First-principles data

Q: What does LDA give for cubic perovskite RbMnF₃ (space group Pm3̄m) (ε_[110] = +2%, uniaxial)?
A: The maximum local spin moment is 4.002 μ_B, the elastic strain energy is 1.373 meV per atom and the uniaxial stress (tension positive) is 1.722 GPa.

Q: What does r2SCAN give for LiMnSiO₄ (space group P2₁2₁2₁)?
A: The maximum local spin moment is 3.790 μ_B.

Task: estimate the HSE06 result for the barium manganese sulfide BaMnS₃ (space group P6₃/mmc) (ferromagnetically ordered).
Answer: maximum local spin moment 3.397 μ_B

Q: What does PBE give for Ni2Bi3Sb (space group P21)?
A: The maximum local spin moment is 0.000 μ_B.

Q: What does PBEsol give for Sr2MnFeO6 (space group Fm-3m) (at 2.5 GPa)?
A: The maximum local spin moment is 2.911 μ_B.

Q: What does PBEsol give for MnWO4 (space group P2/c) (spins ferromagnetic)?
A: The maximum local spin moment is 4.309 μ_B.
In experiments on MnWO4 (wolframite, monoclinic P2/c), the ordered moment is 4.5 μB (for Mn, 9 K, neutron diffraction).

Task: estimate the PBEsol result for the copper chromium sulfide CuCrS₂ (space group R3m) (+2% isotropic strain within the (0001) plane).
Answer: maximum local spin moment 2.636 μ_B and elastic strain energy 5.601 meV per atom
Measurements on unstrained CuCrS2 (R3m) find an ordered moment of 2.37 μB (for Cr, by neutron diffraction).

Task: estimate the PBEsol result for MnTe (space group I-4m2) (at 6 GPa).
Answer: maximum local spin moment 3.790 μ_B
As measured, MnTe (NiAs type, P63/mmc) at ambient pressure has an ordered moment of 5 μB (for Mn).

Q: What does LDA+U give for the cadmium zinc manganese oxide CdZnMn₄O₈ (space group F222) ((001) in-plane biaxial strain of +3%, no out-of-plane cell relaxation)?
A: The maximum local spin moment is 3.825 μ_B.

Task: estimate the r2SCAN result for Sr2CaCr6O12 (space group P-6).
Answer: maximum local spin moment 2.940 μ_B

Q: What does r2SCAN give for YCrSeO₆ (space group P3̄1c)?
A: The maximum local spin moment is 2.800 μ_B.

Q: What does PBE give for the titanium vanadium oxide TiVO₃ (space group R3c) (+1% isotropic strain within the (101̄0) plane)?
A: The maximum local spin moment is 1.825 μ_B, the elastic strain energy is 1.802 meV per atom and the mean biaxial stress (tension positive) is 3.067 GPa.

Q: What does PBE+U give for the lutetium silver manganese oxide LuAgMnO₄ (space group Pbcm)?
A: The maximum local spin moment is 3.350 μ_B.

Task: estimate the PBE+D3(BJ) result for NdOI (space group P4/nmm) (at 8 GPa).
Answer: maximum local spin moment 2.865 μ_B

Task: estimate the r2SCAN result for NaFeTiO4 (space group Pnma).
Answer: maximum local spin moment 4.100 μ_B

Task: estimate the r2SCAN result for Cs₃V₃C₂O₁₂ (space group P6̄2m).
Answer: maximum local spin moment 0.870 μ_B

Q: What does LDA give for PbMn₂GeO₆ (space group P4mm)?
A: The maximum local spin moment is 2.785 μ_B.

Q: What does SCAN give for Gd2O2Se (space group P-3m1) (+1.5% uniaxial strain along [0001])?
A: The maximum local spin moment is 6.838 μ_B.

Q: What does PBE+U give for the potassium manganese oxide KMn₄O₈ (space group C2/m)?
A: The maximum local spin moment is 3.870 μ_B.

Task: estimate the r2SCAN result for Rb2KNi2O4 (space group Cmcm).
Answer: maximum local spin moment 0.520 μ_B

Q: What does PBEsol give for Cs2MnF6 (space group Fm-3m) (on the lattice of Rb2MnF6)?
A: The maximum local spin moment is 2.675 μ_B.

Task: estimate the HSEsol result for Mn2ZnTe3 (space group P-3m1) (-1.5% uniaxial strain along [0001]).
Answer: maximum local spin moment 4.375 μ_B

Q: What does MS2 give for NiCO3 (space group R-3c)?
A: The maximum local spin moment is 1.688 μ_B.
In the lab, it shows an ordered moment of 1.9 μB (for Ni, at 4.5 K, by neutron diffraction, on a powder).

Q: What does PBE give for intermetallic YFe₂NiZn₂ (space group P6/mmm)?
A: The maximum local spin moment is 2.280 μ_B.

Q: What does PBE+U give for the magnesium manganese oxide MgMnO₂ (space group Cm) (remark: not the ground state)?
A: The maximum local spin moment is 4.481 μ_B.

Task: estimate the r2SCAN result for ScAu2FeO4 (space group C2/m).
Answer: maximum local spin moment 4.054 μ_B

Q: What does PBE+U give for the copper iron zirconium fluoride CuFeZr₂F₁₁ (space group C2/m)?
A: The maximum local spin moment is 3.800 μ_B.

Task: estimate the PBE result for Cd₄Mn₂S₃Se₃ (space group P3m1).
Answer: maximum local spin moment 4.793 μ_B

Q: What does rev-vdW-DF2 give for CrMnP2S6 (space group C2) (+1.5% biaxial strain in the (001) plane, other dimensions held)?
A: The maximum local spin moment is 3.968 μ_B, the elastic strain energy is 3.825 meV per atom and the mean biaxial stress (tension positive) is 2.284 GPa.

Task: estimate the PBE+U result for intermetallic GdNi₂Ga₁₀ (space group Cmcm).
Answer: maximum local spin moment 6.930 μ_B

Task: estimate the HSEsol result for the manganese sulfide MnS (space group P6₃/mmc) (ε_[0001] = -3.6%, uniaxial).
Answer: maximum local spin moment 4.251 μ_B
Experiment gives unstrained MnS (α, Fm-3m) an ordered moment of 5 μB (for Mn, low temperature, neutron diffraction).

Q: What does PBEsol give for intermetallic Co₂Ni₂Al₃ (space group R3̄m) (+2.4% isotropic strain within the (0001) plane) (remark: doubtful)?
A: The maximum local spin moment is 0.023 μ_B, the elastic strain energy is 25.48 meV per atom, the mean biaxial stress (tension positive) is 7.598 GPa and the spin polarisation in the vicinity of the Fermi level is -42.73 %.